Simulation summary

Cd$_2$Zn$_3$S$_5$ (R3m) by Stillinger-Weber (force field) -> cell volume per atom 21.7 Å^3/atom
In$_4$SbAs$_3$ (Pmm2) by LDA -> cell volume per atom 28.7 Å^3/atom
zinc-blende indium arsenide, +2.25% equibiaxial strain in (110) by GFN1-xTB (tight binding) -> cell volume per atom 28.8 Å^3/atom; vs experiment: unstrained InAs (F-43m): volume 27.79 Å³/atom (diffraction)
silver phosphide (Pmm2) by LDA -> cell volume per atom 16.0 Å^3/atom